DFT results

DD-r2SCANH with spin-orbit coupling run on BiPS4 (bismuth thiophosphate) (Ibca, #73), cell and ions relaxed in r2SCAN+rVV10 finished: theoretical bandgap energy = 2.1 eV
LC-ωPBE run on Rb2Zn3(SeO3)4 (P21/c, #14), based on the r2SCAN crystal structure finished: theoretical minimum direct energy gap = 11.13 eV
vdW-DF3-opt2 run on Rh2Si (Pnma, #62) finished: formation energy = -0.7 eV/atom
r2SCANh run on orthorhombic perovskite samarium scandate finished: ε∞ = 4.26
r2SCANh run on α-InCl (P213) finished: theoretical bandgap energy = 3.0 eV
G0W0@r2SCAN+U with spin-orbit coupling run on MnPS3 (C2/m), on the r2SCAN+rVV10 structure finished: theoretical bandgap energy = 3.6 eV; vs measured: band gap = 3.0 eV (monoclinic)
r2SCAN+rVV10 run on CsSnI3 (Pnma) (remark: it relaxed far from the starting structure) finished: theoretical minimum direct energy gap = 0.81 eV
SCAN run on NaInSe2 (R-3m, #166) finished: theoretical bandgap energy = 1.4 eV
vdW-DF-cx run on olivine cadmium orthogermanate finished: V/N = 14 Å³/atom; vs measured: volume = 13.54 Å³/atom (diffraction)
AM05 run on phase II cesium nitrate finished: a-axis length = 11.115 Å, unit cell dimension c = 7.855 Å; vs measured: a = 10.95, c = 7.8 Å (diffraction)
revPBE run on A15 V3Ge (Pm-3n) finished: C33 = 242 GPa, C44 = 48.5 GPa, C66 = 48.5 GPa; vs measured: C44 = 69.8 GPa (at room temperature, by ultrasonic pulses, on a single crystal)
PBE run on EuSe2 (europium diselenide) (I4/mcm, #140) finished: V/N = 26 Å³/atom
HSEsol run on ceria (CeO2) (Fm-3m) finished: theoretical bandgap energy = 3.7 eV; vs measured: band gap = 3.19 eV
PBE run on rock-salt YbSe (Fm-3m) finished: V/N = 25 Å³/atom; vs measured: volume = 22.67 Å³/atom (diffraction)
revPBE run on tetragonal tungsten monoboride finished: V/N = 11 Å³/atom; vs measured: volume = 10.27 Å³/atom (diffraction)
BLYP run on InBr (indium(I) bromide) (Cmcm, #63) (remark: it relaxed far from the starting structure; of the electrons alone, at long wavelengths) finished: index of refraction = 1.67, optical birefringence = 0.458
r2SCAN+D3 run on monoclinic germanium phosphide finished: a-axis length = 15.499 Å, lattice parameter b = 3.628 Å, unit cell dimension c = 9.288 Å, β = 102.92 degrees; vs measured: a = 15.14, b = 3.638, c = 9.19 Å (on the paper's own axes)
revPBE+D3 run on LiBO2 (P21/c) finished: formation energy = -2.3 eV/atom; vs measured: formation enthalpy = -243.4 kcal/mol (298 K, solution calorimetry)
PBE+D3 run on NdPO4 (P21/c) finished: polycrystalline shear modulus G = 58.7 GPa, aggregate Young's modulus = 151 GPa, Poisson's ratio (polycrystalline average) = 0.289, C11 = 254 GPa, C12 = 69.0 GPa, C13 = 73.1 GPa; vs measured: shear modulus = 61 GPa (polycrystal), Young's modulus = 164 GPa (polycrystal)
r2SCANh run on Rh2VSn (I4/mmm) finished: V spin moment = 1.99 μB
r2SCANh run on Co4Nb2O9 (P-3c1) finished: theoretical minimum direct energy gap = 2.56 eV
LAK run on YbCl2 (ytterbium(II) chloride) (Pbca, #61) finished: theoretical minimum direct energy gap = 1.18 eV
evGW0 run on CsSbS2 (P21/c, #14), cell and ions relaxed in r2SCAN+rVV10 finished: theoretical minimum direct energy gap = 3.46 eV
BEEF-vdW run on NaCl-type strontium selenide finished: V/N = 32 Å³/atom; vs measured: volume = 30.23 Å³/atom (diffraction)
PBE+D3 run on α-BFO finished: theoretical bandgap energy = 1.0 eV
PET-OMat (a learned potential that was trained on PBE), at its own relaxed structure and not DFT's run on anti-La2O3-type Mg3Sb2 finished: formation energy = -0.4 eV/atom; vs measured: formation enthalpy = -71.74 kcal/mol, or -0.6222 eV/atom (α, 298 K)
PBE0 run on GdSi (gadolinium monosilicide) (Pnma, #62) finished: a-axis length = 7.955 Å, lattice parameter b = 3.873 Å, unit cell dimension c = 5.774 Å; vs measured: a = 7.973, b = 3.858, c = 5.753 Å (diffraction, on the paper's own axes)
BLYP run on PbCrO4 (lead chromate) (P21/c, #14) finished: C33 = 51.7 GPa, C44 = 19.1 GPa, C66 = 15.0 GPa
revTPSS run on hexagonal CrH (P63/mmc) finished: formation energy = 0.1 eV/atom; vs measured: formation enthalpy = -6 kJ/mol, or -0.031 eV/atom (298 to 423 K)
vdW-DF-cx run on C15 LuFe2 (Fd-3m, #227) finished: Lu spin moment = 0.22 μB, Fe spin moment = 1.67 μB; vs measured: ordered moment = 1.69 μB (polycrystal, for Fe, 4.2 K, 57Fe spin-echo NMR)
DD-RSH-CAM run on zircon dysprosium vanadate, based on the r2SCAN crystal structure (remark: 4f levels left out) finished: theoretical bandgap energy = 6.1 eV; vs measured: band gap = 3.65 eV (powder, diffuse reflectance)
vdW-DF2 run on K3B6O10Cl (KBOC) (R3m, #160) finished: a-axis length = 10.220 Å, unit cell dimension c = 8.980 Å; vs measured: a = 10.075, c = 8.864 Å (296 K, diffraction)